According to rVV10, Bi substituting for Ge (site 4 of 8) in Ge8S2Se3Te3 [Pm] (6.25% Bi) has a lattice parameter a of 9.109 Å, a b of 4.021 Å, a lattice constant c of 11.66 Å, an average of the 3 shortest interatomic distances from the doping site of 2.993 Å and a relative change in mean atomic volume of 0.847 %. According to PBE, a Fe substitutional on Ru in AgAlRhRu [F-43m] (on 1 of 8 sublattice sites) has a lattice parameter a of 6.181 Å, an average of the 8 shortest interatomic distances from the doping site of 2.682 Å and a relative change in mean atomic volume of -0.101 %. According to PBE+D3(BJ), As substituting for S in orthorhombic SiS2 [Ibam] (1 in 24) has a lattice parameter a of 5.298 Å, a b of 9.715 Å, a lattice constant c of 5.536 Å, an average of the 2 shortest interatomic distances from the doping site of 2.355 Å and a relative change in mean atomic volume of 0.188 %. At the PBEsol level, Co3NiSi8 [Cmmm] shows a lattice parameter a of 7.526 Å, a b of 10.65 Å and a lattice constant c of 3.762 Å. At the PBE level, vacancy-ordered double perovskite cesium hexachlorostannate(IV) shows a lattice parameter a of 10.76 Å, a crystallographic density D_x of 3.188 g/cm3, an average nearest-neighbor distance ⟨d_NN⟩ of 2.775 Å and a shortest interatomic distance d_min of 2.480 Å. Measurements on it find a = 10.37 Å (K2PtCl6 type (J1_1)). At the PBE level, a Na substitutional on Sr in orthorhombic perovskite strontium zirconium oxide [Pnma] (dopant: Na, 12.5%) shows a lattice parameter a of 5.877 Å, a b of 8.264 Å, a lattice constant c of 5.825 Å, an average of the 8 shortest interatomic distances from the doping site of 2.836 Å and a relative change in mean atomic volume of -0.155 %. According to PBEsol, an Al substitutional on Zn in LiNbO3-type zinc metatitanate [R3c] (dopant: Al, 25%) has a lattice parameter a of 5.036 Å, a lattice constant c of 13.71 Å, an average of the 6 shortest interatomic distances from the doping site of 1.934 Å and a relative change in mean atomic volume of -1.546 %. At the PBEsol level, Sn substituting for Ga in α-Ga2O3 [R-3c] (1 in 16) shows a lattice parameter a of 5.061 Å, a lattice constant c of 13.58 Å, an average of the 6 shortest interatomic distances from the doping site of 2.098 Å and a relative change in mean atomic volume of 3.169 %. At the PBEsol level, thallium(I) metavanadate (TlVO3) [Pbcm] shows a lattice parameter a of 5.168 Å, a b of 10.96 Å and a lattice constant c of 5.761 Å. As measured, TlVO3 (Pbcm) has a = 5.16, b = 11.22, c = 5.73 Å (X-ray diffraction, on the paper's own axes). According to PBEsol, cubic perovskite yttrium monoaluminate has a lattice parameter a of 3.672 Å, a crystallographic density D_x of 5.494 g/cm3, an average nearest-neighbor distance ⟨d_NN⟩ of 1.988 Å and an Y–neighbour distance averaged over the 12 closest atoms of 2.597 Å. Experiment gives YAlO3 (perovskite, Pnma) a density of 5.35 g/cm³ (from unit-cell volume). At the r²SCAN level, ordered AlP0.5As0.5 [Cm] shows a lattice parameter a of 17.17 Å, a b of 3.941 Å, a lattice constant c of 7.886 Å and a β angle of the conventional unit cell of 103.3 °. According to PBE, a Zn substitutional on Ga in ordered In0.5Ga0.5AlO3 [R3] (on 1 of 4 sublattice sites) has a lattice parameter a of 5.077 Å, a lattice constant c of 13.50 Å, an average of the 6 shortest interatomic distances from the doping site of 2.115 Å and a relative change in mean atomic volume of 0.328 %. According to r²SCAN, a Sn substitutional on As in AsGa3Sb2 [I-4m2] (on 1 of 5 sublattice sites) has a lattice parameter a of 4.260 Å, a lattice constant c of 17.94 Å, an average of the 4 shortest interatomic distances from the doping site of 2.637 Å and a relative change in mean atomic volume of 1.444 %. According to PBE, BiNaY [I4/mmm] has a lattice parameter a of 4.487 Å and a lattice constant c of 17.60 Å. According to r²SCAN, CSi3 [P3m1] has a lattice parameter a of 3.405 Å, a lattice constant c of 5.863 Å, a crystallographic density D_x of 2.715 g/cm3, an average nearest-neighbor distance ⟨d_NN⟩ of 2.027 Å and a shortest interatomic distance d_min of 1.919 Å. According to r²SCAN, InAl2P3 [P3m1] has a lattice parameter a of 3.968 Å and a lattice constant c of 9.738 Å. At the PBEsol level, ordered Mg0.4Zn0.6O [Cm] shows a lattice parameter a of 10.71 Å, a b of 3.239 Å and a lattice constant c of 7.879 Å. At the PBE level, fcc indium metal shows a lattice parameter a of 4.789 Å, a crystallographic density D_x of 6.944 g/cm3, an average nearest-neighbor distance ⟨d_NN⟩ of 3.386 Å and a shortest interatomic distance d_min of 3.386 Å. Measurements on In (A6, I4/mmm) find a density of 7.31 g/cm³ (298 K). At the r²SCAN level, a K substitutional on Ba in BaGeO6SrZr [F-43m] (on 1 of 4 sublattice sites) shows a lattice parameter a of 8.002 Å, an average of the 12 shortest interatomic distances from the doping site of 2.849 Å and a relative change in mean atomic volume of -0.524 %. According to PBEsol, CuNiO4 [Imma] has a lattice parameter a of 5.510 Å, a b of 5.714 Å, a lattice constant c of 8.088 Å, a crystallographic density D_x of 4.857 g/cm3, an average nearest-neighbor distance ⟨d_NN⟩ of 1.857 Å and a shortest interatomic distance d_min of 1.846 Å. According to rev-vdW-DF2, a N substitutional on S (site 4 of 4) in PtSSe [P3m1] (dopant: N, 8.33%) has a lattice parameter a of 3.662 Å, a lattice constant c of 19.56 Å, an average of the 3 shortest interatomic distances from the doping site of 2.205 Å and a relative change in mean atomic volume of -1.891 %. At the PBEsol level, MnP-type palladium monogermanide [Pnma] shows a lattice parameter a of 5.774 Å, a b of 3.522 Å and a lattice constant c of 6.227 Å. In experiments on it, a = 5.782, b = 3.481, c = 6.259 Å (diffraction, on the paper's own axes). At the PBE level, Ag substituting for Ir in IrRh2 [P-3m1] (under -1.6% of biaxial strain in the (0001) plane ({111} on the underlying cubic axes), 11.1% Ag) shows a lattice parameter a of 2.675 Å, a lattice constant c of 6.740 Å, an average of the 12 shortest interatomic distances from the doping site of 2.732 Å and a relative change in mean atomic volume of 0.352 %. At the PBE level, ordered CaZnS1.5Se0.5 [P3m1] shows a lattice parameter a of 4.165 Å, a lattice constant c of 13.98 Å, a crystallographic density D_x of 3.053 g/cm3, an average nearest-neighbor distance ⟨d_NN⟩ of 2.512 Å and a shortest interatomic distance d_min of 2.348 Å. At the r²SCAN level, Ge5Na [P-421m] shows a lattice parameter a of 5.618 Å and a lattice constant c of 7.848 Å. At the PBE level, a S substitutional on N in sinoite (disilicon dinitride oxide) (on 1 of 12 sublattice sites) shows a lattice parameter a of 9.192 Å, a b of 5.528 Å, a lattice constant c of 4.932 Å, an average of the 3 shortest interatomic distances from the doping site of 2.235 Å and a relative change in mean atomic volume of 2.740 %. According to PBEsol, MoFeGa [I4mm] (remark: doubtful) has a lattice parameter a of 2.822 Å, a lattice constant c of 9.679 Å, a crystallographic density D_x of 9.541 g/cm3, an average nearest-neighbor distance ⟨d_NN⟩ of 2.483 Å and a shortest interatomic distance d_min of 2.459 Å. At the PBE level, a Ba substitutional on Sr in strontium hafnium oxide (SrHfO3) [Imma] (on 1 of 6 sublattice sites) shows a lattice parameter a of 5.845 Å, a b of 8.216 Å, a lattice constant c of 5.849 Å, an average of the 5 shortest interatomic distances from the doping site of 2.773 Å and a relative change in mean atomic volume of 1.022 %. At the PBEsol level, Ge substituting for Si (10-fold site) in Ta5Si3 [Fmmm] (1 in 12) shows a lattice parameter a of 9.203 Å, a b of 9.212 Å, a lattice constant c of 11.82 Å, an average of the 10 shortest interatomic distances from the doping site of 2.776 Å and a relative change in mean atomic volume of 0.326 %. According to PBE, Mn3NiTe4 [P2/m] has a lattice parameter a of 5.753 Å, a b of 4.106 Å, a lattice constant c of 7.260 Å and a β angle of the conventional unit cell of 90.07 °. At the r²SCAN level, Na2SeO4 [Fddd] shows a lattice parameter a of 6.085 Å, a b of 10.07 Å, a lattice constant c of 12.54 Å, a crystallographic density D_x of 3.267 g/cm3, an average nearest-neighbor distance ⟨d_NN⟩ of 1.845 Å and a shortest interatomic distance d_min of 1.656 Å. Measurements on it find a = 6.099, b = 10.163, c = 12.59 Å (diffraction, on the paper's own axes) and a density of 3.213 g/cm³ (orthorhombic, 290.55 K). At the PBEsol level, tetragonal lead titanium oxide [P4mm] shows a lattice parameter a of 3.861 Å and a lattice constant c of 4.261 Å. Experimentally, it has a = 3.896, c = 4.136 Å (tetragonal perovskite type).